DFT results

1. Rh5Ta4Mg [P4/mmm, No. 123]: r²SCAN average volume per atom 15.5 Å³/atom
2. In3ZnBa [I4mm, No. 107]: GGA-PBEsol average volume per atom 26.4 Å³/atom
3. IrSr2N2 [I4/mmm, No. 139]: PET-MAD-S 1.6 (machine-learned potential) average volume per atom 19.3 Å³/atom
4. GaRuFe [Pm, No. 6]: PET-OMat-S (machine-learned potential) average volume per atom 13.3 Å³/atom
5. ordered Al0.5In0.5S [Pmn2_1, No. 31]: GGA-PBEsol average volume per atom 21.6 Å³/atom
6. ordered BaAgCuSe0.5S1.5 [Cm, No. 8]: HSE average volume per atom 22.8 Å³/atom
7. VGaF6 [P-1]: PET-OMat-S (machine-learned potential) average volume per atom 13.3 Å³/atom
8. AgBC4N4 [P-43m]: HSE average volume per atom 19.3 Å³/atom
9. TiNb [I4/mmm]: GGA-PBEsol average volume per atom 17.0 Å³/atom
10. CuCo2NbTi [Pmc2_1, No. 26]: SOGGA average volume per atom 13.1 Å³/atom
11. scheelite-type VLuO4 [I4_1/a, No. 88]: GGA-PBEsol average volume per atom 11.2 Å³/atom; vs lab value: VLuO4 (I41/amd): volume = 12.80 Å³/atom (298 K, diffraction)
12. K6H4ClF [C2/m, No. 12]: HSE average volume per atom 23.9 Å³/atom
13. Ag4Cu2Ni3 [Cm]: EAM (force field) average volume per atom 14.4 Å³/atom
14. V2Ti [I4/mmm, No. 139]: r2SCAN+D3(BJ)-ATM average volume per atom 14.4 Å³/atom
15. Co8Ni3 [C2/m]: GGA-PBEsol average volume per atom 10.4 Å³/atom
16. Y4LaAs5 [C2/m, No. 12]: r²SCAN average volume per atom 25.7 Å³/atom
17. LaOH [F-43m, No. 216]: r²SCAN average volume per atom 15.2 Å³/atom
18. ordered CuAlSTe0.75Se0.25 [Pm, No. 6]: HSE average volume per atom 22.3 Å³/atom
19. LiCsTeBr4Cl2 [C2, No. 5]: SevenNet-l3i5+D3(BJ) (machine-learned potential) average volume per atom 35.5 Å³/atom
20. CuAu4 [I4/mmm, No. 139]: r²SCAN average volume per atom 16.3 Å³/atom
21. Ni2SrGe2 [Fmmm, No. 69]: HSE average volume per atom 17.9 Å³/atom
22. NbAsTe [C2/m, No. 12]: GGA-PBEsol average volume per atom 20.6 Å³/atom
23. ordered InAs0.375Sb0.625 [Cm, No. 8]: N12 average volume per atom 32.3 Å³/atom
24. Rb2HOCl [P2_1/m, No. 11]: HSE average volume per atom 25.0 Å³/atom
25. Ta2Hf3S6Se4 [Cm, No. 8]: rev-vdW-DF2 average volume per atom 21.9 Å³/atom
26. AuRu3Ir4Ca4 [P2/m, No. 10]: GGA-PBEsol average volume per atom 17.7 Å³/atom
27. BaTeSe [Imm2, No. 44]: r²SCAN average volume per atom 36.1 Å³/atom
28. Mn8N [Fm-3m, No. 225]: GGA-PBEsol (remark: doubtful) average volume per atom 10.1 Å³/atom
29. ZrSc2N3 [P-3m1, No. 164]: GGA-PBEsol average volume per atom 11.3 Å³/atom
30. Ga3ZnY3Ge2 [P-62m, No. 189]: GGA-PBEsol average volume per atom 19.4 Å³/atom
31. K4Cu2SbBi [Amm2, No. 38]: GGA-PBEsol average volume per atom 32.2 Å³/atom
32. ordered Sb2S1.5Te1.5 [P2/m, No. 10]: MACE-MPA-0+D3(BJ) (machine-learned potential) average volume per atom 27.7 Å³/atom